Crystal & Space group & Case & Method & Calculated minimum direct energy gap [eV] & lab value \\
\hline
(101) tetragonal InTe surface & I4/mcm & 8.1 Å film & DFT-HSE06 & 0.979 & bulk InTe (tetragonal TlSe-type, I4/mcm): band gap 0.4 eV (77 K, scanning tunnelling spectroscopy) \\
(010) monoclinic Sn$_2$Te$_5$ surface & C2/m & 6.4 Å film & DFT-HSE06 & 0.414 & - \\
(010) monoclinic Pb$_5$SSe$_3$Te surface & Cm & 8.7 Å film & DFT-HSE06 & 1.812 & - \\
(100) tetragonal Ba$_2$HfSe$_4$ surface & I4/mmm & 5.1 Å film & HISS & 2.896 & - \\